YGa2B3N6 (P3m1) by WC -> harmonic mean of the directional hole effective masses 0.588 m_0
Au3Ag3Sn2 (Amm2) by GGA-PBE -> formation energy per atom -0.1 eV atom⁻¹
2H delafossite copper aluminum oxide, -3.6% biaxial strain in the (0001) plane by GGA-PBE -> (0001) out-of-plane strain 1.105 %
NiIBr (R3m) by LDA (remark: doubtful: it includes the strain energy of another functional's geometry) -> formation energy per atom -0.5 eV atom⁻¹
NiAs-type PtSn (P63/mmc), -2% uniaxial strain along [1-100] by GGA-PBEsol -> V/N 20 Å³ per atom [observed: unstrained PtSn (P63/mmc): volume 19.81 Å³/atom (diffraction)]
Al5Hg (P-6m2) by PET-OMAD-S (machine-learned potential) -> formation energy per atom 0.1 eV atom⁻¹
layered hexagonal scandium nitride by GGA-PBEsol -> bulk modulus B 172 GPa [observed: ScN (Fm-3m): bulk modulus 221 GPa (powder, synchrotron XRD in a diamond anvil cell to 53.9 GPa)]
BaTiO3 (barium titanate) (Amm2), -1.2% biaxial strain in the (001) plane by rigid-ion Morse (force field) (remark: doubtful) -> V/N 13 Å³ per atom [observed: unstrained BaTiO3 (Amm2): volume 12.87 Å³/atom (diffraction)]
V2GaN (P63/mmc) by GGA-PBEsol -> V/N 11 Å³ per atom
zinc-blende GaBi (F-43m) by GGA-PBEsol -> bulk modulus B 42 GPa
AlGaO3 (R-3c) by GGA-PBEsol -> lowest zone-centre optic mode frequency (negative when imaginary) -173.7 cm-1, relative permittivity ε_r (electronic contribution, averaged over directions) 4.046, polarization-averaged long-wavelength refractive index 2.011, optical birefringence (extraordinary minus ordinary) -0.032
monoclinic GaInO3 (C2/m), +4.5% biaxial strain in the (010) plane by HSE06@PBE -> calculated band gap 2.9 eV [observed: unstrained GaInO3 (β-Ga2O3 type, C2/m): band gap 3.3 eV (approximate)]
wurtzite CdS (P63mc), +1.5% biaxial strain in the (0001) plane, other dimensions held by GGA-PBE (remark: doubtful) -> relative permittivity ε_r (electronic contribution, averaged over directions) 6.274, polarization-averaged long-wavelength refractive index 2.505 [observed: unstrained CdS (P63mc): electronic permittivity 5.27 (298 K), refractive index 2.44]
Pb2SnHfO6 (P4/mmm) by PBE0 -> calculated minimum direct band gap 4.320 eV
Pd2SeTe (P-6m2) by r²SCAN -> density of states within about 0.2 eV of the Fermi energy 0.530 states/eV per atom
SnSi2CGe2 (P3m1), at 10 GPa by rSCAN -> density of states within about 0.4 eV of the Fermi energy 0.117 states/eV per atom